Computed values

## Sc3InGa2N6 (P3m1, #156), -1.2% biaxial strain in the (0001) plane
r2SCAN+rVV10+SOC results
E_strained − E_unstrained: 5.130 meV per atom
avg. in-plane stress (+ = tension): -6.444 GPa

## H4MnO2Br2 (C2/m, #12), +1% uniaxial strain along [010]
hybrid DFT (HSE06) results
remark: not the ground state
largest atomic spin magnetic moment: 4.585 μB

## ZnSnN2 (zinc tin nitride) (R-3m, #166), on the lattice of ZnGeN2
optB88-vdW results
remark: without LO-TO splitting
highest Γ-point phonon frequency: 657 cm⁻¹

## cubic barium titanium oxide, +0.75% shear strain between [110] and [001]
rigid-ion Morse (force field) results
wavenumber of the lowest-lying optical phonon at the Brillouin zone centre (negative if imaginary): 189.5 cm⁻¹

## NbMoPt2 (Pm, #6), +1% biaxial strain in the (001) plane
DFT (r2SCAN) results
lattice constant a: 5.696 angstrom
b lattice parameter: 4.600 angstrom
c lattice constant: 5.623 angstrom
mass density: 15.08 g/cm3
average nearest-neighbour interatomic distance: 2.762 angstrom
smallest first-neighbour distance of niobium: 2.702 angstrom

## w-boron nitride, +2% biaxial strain in the (10-10) plane
DFT (PBE) results
average volume per atom: 6.2 A^3/atom
measured: unstrained BN (F-43m): volume 5.91 Å³/atom (diffraction)

## γ-cuprous iodide (F-43m, #216), -2% biaxial strain in the (111) plane
GFN1-xTB (tight binding) results
m_h* (harmonic average over directions): 0.840 m0
E_strained − E_unstrained: 6.852 meV per atom
avg. in-plane stress (+ = tension): -1.836 GPa
measured: unstrained CuI (F-43m): hole mass 1.4 m_e (from emission band temperature shift, exciton-electron collision emission)

## BeNi (Pm-3m, #221), -1.6% biaxial strain in the (001) plane
DFT (PBE) results
electronic DOS in a window of about ±0.2 eV centered on the Fermi energy: 0.399 states/eV per atom
avg. Fermi velocity v_F: 5.284 10⁵ m/s
avg. in-plane stress (+ = tension): -1.605 GPa

## tetragonal barium peroxide (I4/mmm, #139)
DFT (r2SCAN) results
m_h* (harmonic average over directions): 2.805 m0

## ordered Si1.5Ge0.5C (P3m1, #156)
DFT (r2SCAN) results
electronic DOS in a window of about ±0.2 eV centered on the Fermi energy: 0.228 states/eV per atom

## BiVSe4 (Cm, #8), at 2 GPa
DFT (LDA) results
net magnetic moment μ: 0.00 μB per atom

## NaTl-type lithium aluminide, +2% uniaxial strain along [001]
DFT (PBE) results
average volume per atom: 16.1 A^3/atom

## zinc-blende cadmium telluride, +2.4% uniaxial strain along [001]
Stillinger-Weber (force field) results
remark: without LO-TO splitting
highest Γ-point phonon frequency: 169 cm⁻¹
measured: unstrained CdTe (F-43m): highest zone-centre phonon 141 cm⁻¹ (Raman scattering)

## HgFe2S4 (Fd-3m, #227)
hybrid DFT (HSE06) results
net magnetic moment μ: 0.29 μB per atom

## HfGeO4 (hafnium germanate) (I41md, #109), on the lattice of HfTiO4
DFT (PBE) results
theoretical band gap: 1.63 eV

## PtMoSe3Te (P3m1, #156)
optB88-vdW results
formation energy from the elements: -0.24 eV per atom

## PbSrHf2O6 (Pmm2, #25)
WC results
remark: doubtful: it includes the strain energy of another functional's geometry
formation energy from the elements: -2.98 eV per atom

## GaS (gallium(II) sulfide), 2D form, +2.4% biaxial strain in its plane
DFT (PBE) results
conduction band minimum below the vacuum level: 4.36 eV

## beta-gallia
DFT (PBEsol) results
wavenumber of the lowest-lying optical phonon at the Brillouin zone centre (negative if imaginary): 105.6 cm⁻¹
ε_∞ (isotropic average): 4.119
mean long-wavelength refractive index: 2.030
measured: electronic permittivity 3.6 (β), refractive index 1.95 (β, at 589 nm)

## ordered Ge0.5Si0.5O2 (Cmmm, #65)
SCAN results
formation energy from the elements: -2.38 eV per atom

## Ge6Si5C (P3m1, #156)
SevenNet-0 (machine-learned potential) results
remark: without LO-TO splitting
highest Γ-point phonon frequency: 533 cm⁻¹

## In8Te3Se3S2 (Pm, #6)
PBE+D3 results
remark: doubtful: it includes the strain energy of another functional's geometry
formation energy from the elements: -0.47 eV per atom

## 1T-TaSe2 (P-3m1), -0.75% biaxial strain in the (0001) plane
rev-vdW-DF2 results
wavenumber of the lowest-lying optical phonon at the Brillouin zone centre (negative if imaginary): 150.8 cm⁻¹

## AlTaO4 (Cmmm)
GW (G0W0@LDA) results
theoretical E_g (direct): 3.759 eV

## K2TaNbO6 (R3m, #160), -2.25% biaxial strain in the (0001) plane, other dimensions held
DFT (LDA) results
remark: doubtful
smallest first-neighbour distance of potassium: 2.728 angstrom

## HfTi2VO8 (Cmmm, #65), -1.6% biaxial strain in the (010) plane
DFT (LDA) results
lattice constant a: 6.380 angstrom
b lattice parameter: 6.540 angstrom
c lattice constant: 5.836 angstrom
mass density: 6.180 g/cm3
average nearest-neighbour interatomic distance: 1.908 angstrom
smallest first-neighbour distance of vanadium: 1.857 angstrom

## LuCr4Si2 (Pnnm)
DFT (PBE) results
largest atomic spin magnetic moment: 0.000 μB

## CdNiO2 (R-3m)
PET-OMat-S (machine-learned potential) results
bulk modulus K: 157 GPa

## Ni3S2 (R32), +3.6% biaxial strain in the (11-20) plane
DFT (LDA) results
average volume per atom: 12.9 A^3/atom
measured: unstrained Ni3S2 (R32): volume 13.50 Å³/atom (diffraction)

## BaPb3 (R-3m, #166), -0.75% biaxial strain in the (0001) plane
DFT (PBEsol) results
theoretical band gap: 0.00 eV
measured: unstrained BaPb3 (R-3m): band gap 0 eV (a metal, no gap)

## ReMoO6 (Imma), at 4.5 GPa
DFT (PBEsol) results
theoretical band gap: 0.00 eV

## Al2PAs (P-4m2)
PET-OMat-S (machine-learned potential) results
second-order elastic constant C44: 54.49 GPa
Poisson's ratio ν_H in the Hill approximation: 0.258
Vickers hardness H_V from an empirical formula: 6.429 GPa
longitudinal wave speed c_L in a polycrystal: 6.603 km/s
speed of sound (shear waves, polycrystal): 3.770 km/s
Θ_D (elastic): 444.1 K